First-principles data

According to r²SCAN+rVV10, TaRuFeAl (space group F-43m) has a mean atomic volume of 13.6 Å³/atom.
At the SevenNet-0 (machine-learned potential) level, TaTiCo4Al10 (space group C2/m) shows a mean atomic volume of 14.0 Å³/atom.
According to PET-OMat-S (machine-learned potential), AlRuMo (space group I4mm) has a mean atomic volume of 14.4 Å³/atom.
At the PET-MAD-S 1.6 (machine-learned potential) level, Al2Ag2La (space group P4/nmm) shows a mean atomic volume of 21.1 Å³/atom.
According to PET-OMat-S (machine-learned potential), Co2Ge3Sn (space group Aem2) has a mean atomic volume of 15.8 Å³/atom.
According to MACE-MPA-0+D3(BJ) (machine-learned potential), PdSr2O4 (space group Pbam) has a mean atomic volume of 14.1 Å³/atom.
At the SOGGA level, HgCdO2 (space group R-3m) shows a mean atomic volume of 16.3 Å³/atom. In the lab, HgCdO2 (C2/m) shows a volume of 15.04 Å³/atom (diffraction).
At the r2SCAN meta-GGA level, ScInCrWO8 (space group P3m1) shows a mean atomic volume of 17.2 Å³/atom.
According to r2SCAN meta-GGA, Ga5Ge (space group Cmmm) has a mean atomic volume of 18.2 Å³/atom.
According to r2SCAN meta-GGA, SnIn2Cu4Sb (space group Pm) has a mean atomic volume of 18.0 Å³/atom.
According to DFT-LDA, SnSr4O6 (space group R-3c) has a mean atomic volume of 14.7 Å³/atom.
At the PET-OMAD-S (machine-learned potential) level, LaScPt2Zn (space group I-4m2) shows a mean atomic volume of 20.4 Å³/atom.
At the GGA-PBEsol level, Fe2La3N3P2 (space group I4/mmm) shows a mean atomic volume of 14.9 Å³/atom.
At the r2SCAN meta-GGA level, SrCaSi2N2 (space group P21/m) shows a mean atomic volume of 16.8 Å³/atom.
According to r²SCAN+SOC, ZrSe (space group P63/mmc) has a mean atomic volume of 20.0 Å³/atom.
At the EAM (force field) level, Co3CuAl (space group P2/m) shows a mean atomic volume of 12.2 Å³/atom.
According to GGA-PBEsol, Zr6MoHfO16 (space group I222) has a mean atomic volume of 14.0 Å³/atom.
At the r2SCAN meta-GGA level, Ru4RhAl5 (space group P4/m) shows a mean atomic volume of 13.2 Å³/atom.
At the r2SCAN meta-GGA level, AlPd3Ni3Ti5 (space group Imm2) shows a mean atomic volume of 14.2 Å³/atom.
According to r2SCAN meta-GGA, In8Au4Ti3Zr (space group I4/mmm) has a mean atomic volume of 19.6 Å³/atom.
At the SevenNet-l3i5 (machine-learned potential) level, Ag4Pd2Ba (space group I4/mmm) shows a mean atomic volume of 20.8 Å³/atom.
According to GGA-PBEsol, Y3Cu2Zn4 (space group C2/m) has a mean atomic volume of 18.7 Å³/atom.
At the PET-MAD-S 1.6 (machine-learned potential) level, IrCaP (space group P213) shows a mean atomic volume of 19.7 Å³/atom.
At the r²SCAN+SOC level, MoCuAl4 (space group P4/mmm) shows a mean atomic volume of 17.0 Å³/atom.
At the GGA-PBEsol level, BaPo (space group Fm-3m) shows a mean atomic volume of 44.3 Å³/atom.
According to r2SCAN meta-GGA, Pt3NiSi4 (space group Pm) has a mean atomic volume of 14.3 Å³/atom.
According to GGA-PBEsol, MoHf2Ge2 (space group P4/mbm) has a mean atomic volume of 17.1 Å³/atom.
At the GGA-PBEsol level, Zr2CoRh2Ni3 (space group F222) shows a mean atomic volume of 13.4 Å³/atom.
At the PET-MAD-S 1.6 (machine-learned potential) level, SnAg2SSe2 (space group Cmc21) shows a mean atomic volume of 26.5 Å³/atom.
According to GAM, Zn2Cd3Te5 (space group Cm) has a mean atomic volume of 35.6 Å³/atom.
At the r2SCAN meta-GGA level, α-AlCuBr4 shows a mean atomic volume of 29.2 Å³/atom. In the lab, it shows a volume of 29.04 Å³/atom (293 K, diffraction).
According to GGA-PBEsol, Cu8La4Ge2SbP5 (space group Fmm2) has a mean atomic volume of 17.1 Å³/atom.